Calculations on CuAu-ordered Ga2SbAs (-1.6% (110) biaxial strain) with PBE yield an energy relative to the unstrained structure of 3.965 meV/atom and an average in-plane stress (tensile positive) of -1.484 GPa.
Calculations on InBSb2 in R3m with AM05 yield an E_f of 0.44 eV/atom.
With PBE+D3(BJ), we obtain for BiSbTe3 in No. 160 (-4.5% uniaxial strain parallel to [11-20]) an energy relative to the unstrained structure of 11.57 meV/atom and a longitudinal stress in uniaxial tension (+) or compression (−) of -2.487 GPa.
With PET-OMAD-S+D3(BJ) (machine-learned potential), we obtain for BiSb3S6 in No. 160 an isotropic shear modulus μ (Hill approximation) of 22.84 GPa, a Young's modulus (Voigt–Reuss–Hill average) of 58.92 GPa, a C11 of 85.68 GPa, a C12 of 30.75 GPa, a C13 of 33.83 GPa and a C33 of 58.20 GPa.
With PET-OMat-S+D3(BJ) (machine-learned potential), we obtain for In3Ga2AlP6 in P3m1 a bulk modulus of 72 GPa.
With r2SCAN, we obtain for BiO2 in P42/mnm an E_f of -1.04 eV/atom.
Calculations on gallium(III) sulfide in No. 164 with PET-OMat-S+D3(BJ) (machine-learned potential) yield an isotropic shear modulus μ (Hill approximation) of 32.33 GPa, a Young's modulus (Voigt–Reuss–Hill average) of 80.89 GPa, a C11 of 153.4 GPa, a C12 of 50.60 GPa, a C13 of 21.17 GPa and a C33 of 59.00 GPa.
Experimentally, BaSi (Cmcm) has a formation enthalpy of -100.2 kJ/mol (powder, Knudsen effusion vapour pressures). Calculations on barium monosilicide in No. 63 with r2SCAN yield an E_f of -0.53 eV/atom.